InAlSb$_2$ (R3m), (11$\bar{2}$0) facet, film thickness 9.1 Å by revTPSS -> theoretical minimum direct band gap 1.061 eV
Pt$_2$AgZn (P4/mmm), (110) facet, film thickness 8.1 Å by r²SCAN (remark: doubtful: it includes the strain energy of another functional's geometry) -> surface energy per unit area 1.59 J m⁻²
ZrTiSi$_2$ (Pmn2$_1$) by PBE -> N(E) within ~0.2 eV of E$_F$ 0.301 states/eV per atom
Mg2B2O5 (P-1) by PBE -> lattice parameter along the a axis 3.155 angstrom, lattice parameter b 6.213 angstrom, unit-cell parameter c 9.300 angstrom; vs experimental value: a = 6.156, b = 9.223, c = 3.122 Å (on the paper's own axes)
Mg$_3$AlGaO$_6$ (Cm) by MACE-MPA-0 (machine-learned potential) -> V/N 11.3 A^3/atom
CaMgSi (calcium magnesium silicide) (Pnma), (001) facet, film thickness 12.4 Å by HSE06 (remark: doubtful: the step to a band edge, which was taken from another method's bands, may not hold here) -> theoretical electronic band gap 0.48 eV; vs experimental value: bulk CaMgSi (Pnma): band gap = 0.26 eV (photoemission)
BiSbTe (P3m1) by PET-MAD-S 1.6 (machine-learned potential) -> elastic stiffness c44 14.43 GPa, Poisson's ratio (Voigt–Reuss–Hill average) 0.283, speed of sound (longitudinal, polycrystalline) 2.266 km s⁻¹, speed of sound (shear waves, polycrystal) 1.247 km s⁻¹, Θ$_D$ (elastic) 127.1 K
InCu7O4 (C2/m), N substituting for O (3-fold site), 1 in 8 by LDA (remark: doubtful: it includes the strain energy of another functional's geometry) -> energy of substitution 2.63 eV
Pd3Ag (I4/mmm) by PBEsol -> V/N 15.0 A^3/atom
InI (Cmcm), (010) surface, 12.5 Å film by PBE0@PBE -> ionization energy 5.12 eV
Al$_2$Cu (P$\bar{3}$m1), (10$\bar{1}$0) facet, film thickness 12.3 Å by PBEsol -> electron work function 4.14 eV
Zr$_2$Ga (I4/mcm) by r²SCAN -> N(E) within ~0.4 eV of E$_F$ 0.919 states/eV per atom